a learned potential (on structures that it relaxed and DFT didn't) run on NaLiCl2 in P4/mmm, ion: Li, by: vacancy, directions: 1 finished: migration barrier for Li by vacancies, by a learned potential = 0.24 eV
r2SCAN run on RbGaO2 in Pbca, orthorhombic finished: electronic permittivity = 3.05, lowest optical vibration at Γ = 35 cm⁻¹, highest vibration at Γ, with the longitudinal shift = 802 cm⁻¹
r²SCAN+rVV10 run on KNaBi2 in P4/mmm, tetragonal finished: ratio of the second-greatest to the greatest of the three principal plasma energies = 1
r²SCAN+rVV10 run on RbCa2ScO4 in Cmmm, orthorhombic finished: volume = 14.1 Å³/atom
r²SCAN+rVV10 run on LuGaI in P-3m1, trigonal finished: volume = 27.2 Å³/atom
r²SCAN+rVV10 run on RhBi2 in C2/m finished: energy of formation = 0.13 eV/atom
PBEsol run on KAuI2 (potassium diiodoaurate) in P4/mbm, tetragonal finished: theoretical band gap = 2.49 eV
GW (G0W0@r²SCAN) run on alpha-molybdenum ditelluride, start: r²SCAN finished: theoretical band gap = 0.99 eV; vs measured: band gap = 1.0 eV (2H, indirect, bulk)
linear response in PBEsol run on Ti2Be in I4/mcm, tetragonal finished: electron-phonon coupling λ = 0.35
r2SCAN run on Zr3Ni16Ru4P6 in R3m, rhombohedral finished: theoretical band gap = 0.00 eV
r2SCAN run on TiCoRhBe in F-43m, cubic finished: energy of formation = -0.58 eV/atom
r²SCAN, for the best-conducting or the mean polarisation run on LiCuAl2 in P4/mmm finished: energy of the lowest plasmon for the best-conducting or the mean polarisation = 15.81 eV
r2SCAN run on pyrite-type palladium diantimonide finished: density = 8.37 g/cm³, energy above competing phases = -41 meV/atom, cohesive energy = 3.41 eV/atom, states at Fermi level = 0.29 per eV per atom; vs measured: density = 8.625 g/cm³ (pyrite, 298 K)
r²SCAN+rVV10 run on LuThSb2Te2 in P4mm, tetragonal finished: energy of formation = -1.20 eV/atom
r2SCAN run on Mg3Ir5B2 in P4/mbm, tetragonal finished: volume = 13.2 Å³/atom
HSE06+D3 run on 4H-cadmium iodide finished: theoretical least direct gap = 3.27 eV, density = 5.93 g/cm³; vs measured: smallest direct gap = 3.8 eV (at an unstated temperature, by optical reflectivity, on a single crystal), density = 5.67 g/cm³